Q: What does r2SCAN give for HfRuN2 (space group P-6m2, hexagonal)?
A: The electronic DOS in a window of about ±0.2 eV centered on the Fermi energy is 0.591 states/eV per atom and the avg. Fermi velocity vF is 3.070 10⁵ m/s.

Q: What does PBEsol give for titanium (Ti) (space group Fm-3m, cubic)?
A: The compression modulus is 115 GPa.
Experimentally, Ti (hcp alpha phase, P63/mmc) has a bulk modulus of 114 GPa (compression experiment).